{"formula": "Ni4Co5Rh", "sg": "P1, no. 1", "xc": "DFT (r2SCAN)", "lattice parameter along the a axis [angstrom]": 4.315, "unit-cell edge length b [angstrom]": 4.998, "lattice constant c [angstrom]": 5.608}
{"formula": "ScRhGe", "sg": "P-62m", "xc": "r²SCAN+SOC", "atomic volume [Å³ per atom]": 16}
{"formula": "W3Cr3B8", "sg": "P-1, no. 2", "xc": "DFT (r2SCAN)", "electronic density of states near the Fermi level (within about 0.4 eV) [states/eV per atom]": 0.456, "spin polarization near the Fermi level [%]": 28.91, "largest local magnetic moment (spin contribution) [μB]": 2.370}
{"formula": "(110)-oriented SnZn2O4 surface", "sg": "Cmmm, no. 65", "case": "9.6 Å film", "xc": "DFT-PBEsol", "ionization potential [eV]": 6.6, "experimental value": "SnZn2O4 (Fd-3m): ionisation energy 7.94 eV"}
{"formula": "RbK2I3", "sg": "P-3m1", "case": "(10-10) surface, 13.1 Å film", "xc": "HSE03", "remark": "doubtful: it includes the strain energy of another functional's geometry", "γ_surf [J/m2]": 0.3}
{"formula": "Hf3Zr2S9Se", "sg": "P3m1", "case": "P substituting for S (site 7 of 9), 1 in 27", "xc": "rVV10", "remark": "doubtful", "net spin magnetization integrated over the cell [μB]": 0.123, "largest local magnetic moment (spin contribution) [μB]": 0.035}
{"formula": "PtTaSe3Te", "sg": "Cm, no. 8", "case": "nanosheet, 4 layers", "xc": "DFT (LDA)", "remark": "doubtful", "electron work function [eV]": 4.6}
{"formula": "(010)-oriented SnAu3Mg2Sr3 surface", "sg": "Amm2, no. 38", "case": "13.5 Å film", "xc": "r²SCAN+D3(BJ)+SOC", "electronic density of states near the Fermi level (within about 0.2 eV) [states/eV per atom]": 0.577}
{"formula": "SnTeS4", "case": "neutral tellurium vacancy (V_Te) in a sheet, 36-atom cell", "xc": "DFT (r2SCAN)", "conduction band minimum below the vacuum level [eV]": 6.2}
{"formula": "ordered Hf0.5Zr0.5Ta2", "sg": "F-43m, no. 216", "case": "neutral antisite hafnium on the tantalum sublattice (Hf_Ta), 24-atom cell", "xc": "BEEF-vdW", "electronic density of states near the Fermi level (within about 0.4 eV) [states/eV per atom]": 1.832}
{"formula": "CrPd4", "case": "(001) film, about 8 Å thick, with Ta for the outermost Cr", "xc": "DFT-PBEsol", "mean nearest-neighbour (NN) spacing [angstrom]": 2.616, "vertical height h between the lowest and highest atoms [angstrom]": 5.978, "distance from a substituted site to the nearest host atom in the film [angstrom]": 2.584}
{"formula": "Sc3Ir2Ni", "sg": "P-3m1", "case": "Ru substituting for Ir (site 2 of 3), 1 in 12", "xc": "MACE-MPA-0 (machine-learned potential)", "substitutional energy [eV]": 0.7}
{"formula": "(11-20)-oriented PdMg3 surface", "sg": "P63/mmc, no. 194", "case": "4.6 Å film", "xc": "DFT (LDA)", "remark": "doubtful", "electron work function [eV]": 3.5}
{"formula": "rock-salt PbPo", "xc": "r²SCAN+rVV10", "atomic volume [Å³ per atom]": 36, "experimental value": "volume 35.77 Å³/atom (diffraction)"}
{"formula": "(10-10)-oriented In3Au2IrY3 surface", "sg": "P-62m, no. 189", "case": "6.6 Å film", "xc": "LDA (VWN)", "electronic density of states near the Fermi level (within about 0.2 eV) [states/eV per atom]": 0.980}
{"formula": "ordered W0.5Mo0.5Si0.5Ge1.5", "sg": "Cm, no. 8", "xc": "r²SCAN+SOC", "electronic density of states near the Fermi level (within about 0.4 eV) [states/eV per atom]": 0.176}
{"formula": "ordered Ga0.5Al0.5Sb", "sg": "C222, no. 21", "case": "tellurium incorporated on the antimony sublattice (Te_Sb), 10% Te", "xc": "N12", "electronic density of states near the Fermi level (within about 0.4 eV) [states/eV per atom]": 0.380}
{"formula": "(110)-oriented β-PbO2 surface", "case": "14.1 Å film", "xc": "optB86b-vdW", "theoretical band-gap energy [eV]": 0.0, "experimental value": "bulk PbO2 (β, P42/mnm): optical gap 1.7 eV"}
{"formula": "(010)-oriented ordered In0.5Al0.5S surface", "sg": "Ima2, no. 46", "case": "18.0 Å film", "xc": "DFT (r2SCAN)", "conduction band minimum below the vacuum level [eV]": 3.6}
{"formula": "(001)-oriented SrSeO3 surface", "sg": "P21/m, no. 11", "case": "18.7 Å film", "xc": "WC", "ionization potential [eV]": 5.3}
{"formula": "AlCoIrTa", "sg": "R3m, no. 160", "case": "neutral interstitial hydrogen (H_i), 32-atom cell", "xc": "rev-vdW-DF2", "remark": "doubtful: the moment doesn't fit the electron count, so bands are partly filled on this k-mesh", "net spin magnetization integrated over the cell [μB]": 0.778, "largest local magnetic moment (spin contribution) [μB]": 1.234}
{"formula": "CrLi2NaO4", "sg": "I-42m, no. 121", "xc": "WC", "remark": "doubtful: it includes the strain energy of another functional's geometry", "E_form [eV per atom]": -2.1}
{"formula": "AgBa2B2O6", "sg": "C2/m, no. 12", "case": "neutral silver vacancy (V_Ag), 66-atom cell, from the pure elements", "xc": "MACE-MPA-0 (machine-learned potential)", "energy of formation [eV]": 0.4}
{"formula": "Fe4Co5Ni7", "sg": "P2/m", "case": "neutral Fe vacancy (site 3 of 4), 32-atom cell", "xc": "DFT (r2SCAN)", "electronic density of states near the Fermi level (within about 0.4 eV) [states/eV per atom]": 0.712, "spin polarization near the Fermi level [%]": -62.90, "net spin magnetization integrated over the cell [μB]": 48.36, "largest local magnetic moment (spin contribution) [μB]": 3.087}
{"formula": "Sr4Ir2NiPtGa8", "sg": "Cm", "xc": "PET-OMat-S (machine-learned potential)", "transverse wave speed cT in a polycrystalline solid [km s⁻¹]": 1.769, "Debye temperature from elastic constants [K]": 212.0}
{"formula": "orthorhombic CuGeO3", "case": "lead incorporated on the germanium sublattice (Pb_Ge), 1 in 8", "xc": "DFT (LDA)", "remark": "not the ground state; doubtful: it includes the strain energy of another functional's geometry", "substitutional energy [eV]": 3.1}
{"formula": "Sc2LuMg3N3O3", "sg": "C2/m, no. 12", "xc": "HISS", "atomic volume [Å³ per atom]": 11}
{"formula": "Li2PdBr6", "sg": "P-31m", "xc": "DFT (LDA)", "frequency of the lowest Γ-point optical mode (negative values denote imaginary frequencies) [cm^-1]": 44.32}
{"formula": "Sr2Pd3CuSb4", "sg": "P-4m2", "case": "Bi substituting for Sb (site 3 of 3), 1 in 16", "xc": "DFT-PBEsol", "electronic density of states near the Fermi level (within about 0.4 eV) [states/eV per atom]": 0.389}
{"formula": "SnSTe", "sg": "I41md, no. 109", "case": "neutral antisite tellurium on the tin sublattice (Te_Sn), 24-atom cell, from the pure elements", "xc": "DFT-PBEsol", "remark": "doubtful: this method may have relaxed the cell to another structure than the given one", "energy of formation [eV]": 1.0}
{"formula": "CsCl-type InY", "case": "tantalum incorporated on the yttrium sublattice (Ta_Y), 1 in 16", "xc": "DFT (r2SCAN)", "substitutional energy [eV]": 3.1}
{"formula": "cuprite (Cu2O)", "case": "(311) slab, 7.6 Å film", "xc": "MACE-MPA-0 (machine-learned potential)", "γ_surf [J/m2]": 0.9}